Computed values

DFT-r2SCAN predicts that LiMgPd2 (Fm-3m) has a r2SCAN electron-phonon resistivity at 300 K in the lowest-resistivity direction of 2.99 μΩ cm, a ρ_max/ρ_min over crystal directions in r2SCAN of 1, a ρph(77 K) from Ziman's resistivity formula of 0.51 μΩ cm, a r2SCAN phonon-limited TCR at 300 K of 0.37 % per K, a Drude mean free time of electrons at 300 K from the r2SCAN functional of 37.0 fs and a plasma energy ħω_p (r2SCAN) of 6.64 eV. r2SCAN+rVV10 gives AgGaSnSe4 (I-4) a heat of formation of -0.5 eV/atom. DFT-r2SCAN predicts that MgZnO2 (Pna2_1) has a V/N of 12 Å³/atom. r2SCAN+rVV10 gives gallium(III) sulfide (Cmc2_1) a heat of formation of -0.8 eV/atom. When Ga2S3 (Cc) is measured, the formation enthalpy is -122.8 kcal/mol (298 K). DFT-r2SCAN predicts that CsTaP2 (I-42d) has a computed direct band gap of 0.48 eV. r2SCAN+rVV10 with independent particles and HSE06's gap, at long wavelengths predicts that LiSrN (P4/nmm) (gap: HSE06, wavelength: 589, thickness: 500) has a n(0) (IPA) of 2.41 and a zero-frequency birefringence at the independent-particle level of 0.063. DFT-r2SCAN predicts that LaGa2 (P6/mmm) has a theoretical density of 6.43 g/cm^3 and a Fermi-level density of states of 0.45 per eV per atom. DFT-HSE06 predicts that GaAsCl8 (F-43m) has a computed Eg of 2.0 eV. r2SCAN+rVV10 predicts that Ba2AuSb2Cl (Pm) has a theoretical density of 6.46 g/cm^3, an E_compound − E_competing phases of 214 meV/atom, an atomisation energy per atom of 3.83 eV/atom and a Fermi-level density of states of 0.05 per eV per atom. a model fitted to full electron-phonon transport (PBEsol, on bands fitted to HSE06's, with spin-orbit coupling) gives CaZn2AsP (P3m1) (carriers: holes) a peak directionally averaged thermoelectric power factor for holes, predicted by a model fit to full matrix elements of 6.9 μW/(cm K²). r2SCAN+rVV10 predicts that Tl4(I2)(IO3)2I2 (P-1) has a pressure derivative of the average refractive index (dn/dP) of 88.60 10⁻³ per GPa, a maximum stress-optic coefficient of 91.59 per TPa, a highest AO figure of merit for longitudinal acoustic waves of 491.8 10⁻¹⁵ s³/kg and a max. Brillouin FOM (n⁷p²/ρv) of 4741 10⁻⁹ m² s/kg. rev-vdW-DF2 gives PbSb2S4 (R-3m) a V/N of 25 Å³/atom. DFT-r2SCAN gives ScZrAl4 (R-3m) a net magnetization of 0.0 μB/atom. DFT-r2SCAN gives FrB3O5 (P41) a net magnetization of 0.0 μB/atom. DFT-r2SCAN predicts that BaB2S4 (P4/nbm) has a theoretical density of 3.16 g/cm^3, an E_compound − E_competing phases of 30 meV/atom and an atomisation energy per atom of 4.87 eV/atom. r2SCAN+rVV10 gives BeF2 (P1) a V/N of 15 Å³/atom. When BeF2 (P6222) is measured, the volume is 12.43 Å³/atom (diffraction). r2SCAN+rVV10 gives Cs3SbBr6 (Fm-3m) a net magnetization of 0.0 μB/atom. DFT-r2SCAN predicts that HfTiNi (Fmmm) has a V/N of 16 Å³/atom. phonons alone in r2SCAN, at 300 K predicts that HfZnAl2 (P3_121) has an electron mean free path λ at 300 K (r2SCAN) of 21.8 nm. DFT-r2SCAN gives SrPtP2 (Cmcm) a net magnetization of 0.0 μB/atom. DFT-r2SCAN gives Li3Pt2 (R-3m) a r2SCAN square-wire resistivity ρ (w = 8 nm, T = 300 K) of 7.8 μΩ cm. r2SCAN+rVV10 predicts that bismuth selenobromide (Pnma) has a V/N of 33 Å³/atom. r2SCAN+rVV10 predicts that LiH2SeI (Pmma) has a lowest optical phonon frequency ω_opt(Γ) of 43 cm-1 and a highest phonon frequency at Γ with the non-analytical term correction of 2313 cm-1. r2SCAN+rVV10 predicts that InC2N3 (Ama2) has a min. optical phonon freq. of 19 cm-1, a highest phonon frequency at Γ with the non-analytical term correction of 2311 cm-1 and a combined spectral width of the hyperbolic regions of 318 cm-1.